Experimentally, Ti (P63/mmc) has a mean surface energy of 1.7 J/m². DFT (PBEsol) gives the (0001) face of α-titanium (space group P63/mmc) (18.6 Å slab) (remark: doubtful: it includes the strain energy of another functional's geometry) a surface energy of 2.26 J/m2.

DFT (PBEsol) gives the (100) surface of ZrTaIr2Si2 (space group Pmn21) (3.9 Å film) a mean distance to the nearest neighbour of 2.483 Å, a distance between the film's outermost nuclei of 2.648 Å and a shortest distance between two atoms of 2.363 Å.

As measured, Pt (Fm-3m) has a mean surface energy of 2.28 J/m² (polycrystal). DFT (PBEsol) predicts that the (001) surface of Pt (space group Fm-3m) (15.6 Å film) (remark: doubtful: it includes the strain energy of another functional's geometry) has a surface energy of 2.28 J/m2.

DFT (PBEsol) predicts that Cl substituting for O (next to 4 Ni) in AuNiO2 (space group P-4m2) (6.25% Cl) has a lattice constant a of 2.966 Å, a lattice constant c of 11.16 Å, a mean distance from the doped site to its 4 nearest neighbours of 2.091 Å and a change in volume per atom of 4.074 %.

r²SCAN+rVV10 predicts that a neutral nitrogen-site vacancy (site 1 of 8) in Sc3In4GaBAl3N12 (space group P3) (24-atom supercell, referenced to the pure elements) has a formation energy of 4.34 eV.

PET-OMAD-S (machine-learned potential) predicts that a neutral interstitial nitrogen atom in V2H (divanadium hydride) (space group I41/amd) (in the hydrogen-rich limit, using a cell of 24 atoms) has a formation energy of -3.03 eV.

DFT (PBEsol) predicts that ordered Nb4NiSn0.5Si0.5 (space group P422) has a density of 8.467 g/cm³, a mean distance to the nearest neighbour of 2.551 Å, a lattice constant a of 6.255 Å, a lattice constant c of 5.051 Å, a mean distance from Si to its 10 nearest neighbours of 2.714 Å and a mean distance from Sn to its 10 nearest neighbours of 2.743 Å.

DFT (PBE) gives a neutral Se vacancy in PbMgSeTe (space group R3m) (28-atom cell, from the pure elements) a formation energy of 2.75 eV.

DFT (PBEsol) predicts that a neutral silicon-site vacancy (site 9 of 11) in Ge3Si11 (space group R3m) (in the silicon-rich limit, using a cell of 42 atoms) has a formation energy of 2.60 eV.

DFT (PBEsol) gives a scandium-for-chromium substitution in Sr2CrHfO6 (space group Fm-3m) (1 of 4 replaced) a density of states within about 0.4 eV of the Fermi level of 0.259 states/eV per atom, a spin polarisation near the Fermi level of 99.79 %, a net spin moment of the cell of 5.002 μB and a largest spin moment on one atom of 1.612 μB.

HSE06 hybrid DFT predicts that a neutral Ge vacancy in a sheet of GeSe2 (36-atom cell) has an ionization energy of 5.73 eV.

In experiments on ZnSnAs2 (I-42d), the transverse speed of sound is 2.49 km/s and the Debye temperature is 271 K (from data near 4 K, thermal conductivity). DFT (PBE) gives ZnSnAs2 (zinc tin arsenide) (space group P3m1) (remark: doubtful) an elastic constant C44 of 19.08 GPa, a Poisson's ratio (Hill average) of 0.281, a longitudinal speed of sound in a polycrystal of 3.990 km/s, a transverse speed of sound in a polycrystal of 2.201 km/s and an elastic Debye temperature of 245.7 K.

r²SCAN+rVV10 gives a scandium-for-zirconium substitution (next to 3 C and 3 N) in Zr4CN3 (space group R-3m) (1 of 16 replaced) (remark: doubtful: it includes the strain energy of another functional's geometry) a substitution energy of -0.15 eV.

DFT (PBE) gives the (11-20) surface of YCd2 (space group P6/mmm) (5.0 Å film) a work function of 3.69 eV.

r2SCAN meta-GGA predicts that the (10-10) face of Mg4PBr5 (space group P-62m) (13.6 Å slab) has a theoretical band gap of 2.89 eV.

Measurements on SbBr3 (P212121) find a volume of 34.39 Å³/atom (diffraction). optB88-vdW predicts that SbBr3 (antimony tribromide) (space group C2/m) has a volume of 34.1 Å³/atom.